crystal; space group; case; experimental value; method; remark; result
cadmium thiogallate; P4̄2m, no. 111; -; CdGa2S4 (I-4): hole mass = 0.59 m_e (single crystal, 10 K, analysis of measured exciton spectra); HSE06; doubtful; hole mass (harmonic mean over directions) 0.852 m_e
I-Cu2WS4; I-42m; -; -; rVV10; -; formation energy -0.54 eV per atom
InPt₂Sc; P4/mmm, no. 123; -; -; PET-OMAD-S (machine-learned potential); -; lowest optical phonon at the zone centre (negative if imaginary) 81.14 cm⁻¹
PtIrCaO₆; P312, no. 149; -; -; optB88-vdW; -; net magnetic moment 0.33 μB per atom
scheelite-type calcium molybdate; -; -; shear modulus = 40 GPa, Young's modulus = 103 GPa, C11 = 145 GPa (tetragonal, single crystal, 298 K), C12 = 66 GPa (tetragonal 4/m, single crystal), C13 = 46.6 GPa (tetragonal, single crystal, 298 K), C33 = 126 GPa (single crystal, 293 K); PET-OMAD-S (machine-learned potential); -; "shear modulus (Hill average) 35.17 GPa; Young's modulus (Hill average) 92.19 GPa; elastic constant C11 140.9 GPa; elastic constant C12 66.17 GPa; elastic constant C13 49.28 GPa; elastic constant C33 124.1 GPa"
Sc₃C₂; P3̄m1, no. 164; -; -; HSE06; doubtful: it includes the strain energy of another functional's geometry; formation energy -0.61 eV per atom
Mo₄N₃; I4/mmm, no. 139; same cell size and shape as Nb₄N₃; -; r²SCAN; -; "mean distance to the nearest neighbour 2.175 Å; mean distance from the Mo site to its first shell of neighbours 2.206 Å"
HfTi₄C₄; I4/m, no. 87; -; -; LDA; -; density of states within about 0.2 eV of the Fermi level 0.289 states/eV per atom
Ti2GaC; R3m; -; -; GGA-PBEsol; -; theoretical band gap 0.00 eV
PbLiNO; R3m, no. 160; -; -; LDA; doubtful: the gap is so narrow that the bands may be crossed or inverted; theoretical smallest direct gap 0.060 eV
In₂ScN₃; Immm, no. 71; -; -; HSE06; -; theoretical band gap 1.81 eV
ZnAgLaSb₂; P3m1, no. 156; -; -; HSE12s; -; theoretical band gap 0.22 eV
ZnMo₆Si; Pm3̄, no. 200; -; -; PET-MAD-S 1.6 (machine-learned potential); -; lowest optical phonon at the zone centre (negative if imaginary) 136.8 cm⁻¹
CuIr2; P-3m1; -; -; HSE06; -; "density of states within about 0.2 eV of the Fermi level 0.551 states/eV per atom; mean Fermi velocity 6.928 10⁵ m/s; shear modulus (Hill average) 140.7 GPa; Young's modulus (Hill average) 362.1 GPa; elastic constant C11 587.9 GPa; elastic constant C12 188.6 GPa"
Zr₃HfSe₆Te₂; P3m1, no. 156; (0001) in-plane biaxial strain of -0.75%; -; r2SCAN+D3(BJ); -; "lattice constant a 3.795 Å; lattice constant c 25.47 Å; density 6.175 g/cm³; mean distance to the nearest neighbour 2.712 Å; shortest distance from Te to its first shell of neighbours 2.873 Å; longest distance from Te to its first shell of neighbours 2.899 Å"
AgLiZnTe2; P3m1; -; -; optB86b-vdW; -; theoretical band gap 0.30 eV